silver (space group No. 166), (0001) facet, 21.8 Å film by r2SCAN → work function 4.41 eV [measured: Ag (phase not stated): work function 4.1 eV (adjusted value, contact potential)]
AlNi (space group No. 166) by SevenNet-0 (machine-learned potential) → volume 12.5 Å³ per atom [measured: AlNi (Pm-3m): volume 11.96 Å³/atom (diffraction)]
ordered Al$_{0.5}$In$_{0.5}$GaO$_3$ (space group No. 146) by r2SCAN → lattice constant a 5.062 Å, lattice constant c 13.63 Å
tungsten diselenide, $\mathrm{Ga_{W}}$ in a sheet, 1 in 12 by PBE → work function 4.79 eV
ordered In$_{0.5}$Ga$_{0.5}$O (space group No. 156), two-dimensional structure, 3 layers by PBE+D3(BJ) → density of states within about 0.2 eV of the Fermi level 0.125 states/eV per atom
HfWTi$_2$O$_8$ (space group No. 35) by PBEsol → lattice constant a 6.596 Å, lattice constant b 6.706 Å, lattice constant c 6.040 Å
ordered W$_{0.5}$Mo$_{0.5}$SSe (space group No. 156) by HSE06@PBE → calculated widest gap near the Fermi level 1.217 eV, calculated gap between filled and empty levels 1.217 eV [measured: W0.5Mo0.5SSe (alloy, P63/mmc): optical gap 1.74 eV (nanostructure, UV-Vis absorbance)]
ordered PtSe$_{0.25}$S$_{1.75}$ (space group No. 156), two-dimensional structure, 2 layers by HSE06 → calculated band gap 1.65 eV
wurtzite zinc oxide (space group No. 186), (10$\bar{1}$0) facet, 8.4 Å film by HSE06@PBE → ionization potential 7.34 eV [measured: ionisation energy 7.82 eV ((10-10) face)]
CoPd$_2$Ni (space group No. 47), (110) facet, 4.3 Å film by LDA → net moment 0.80 μB per atom
Hf$_2$Pd (space group No. 139), (110) facet, 4.6 Å film by r2SCAN → work function 4.05 eV
InGaAsSb (space group R3m), (11-20) surface, 8.8 Å film by PBEsol+D3(BJ) → ionization potential 4.80 eV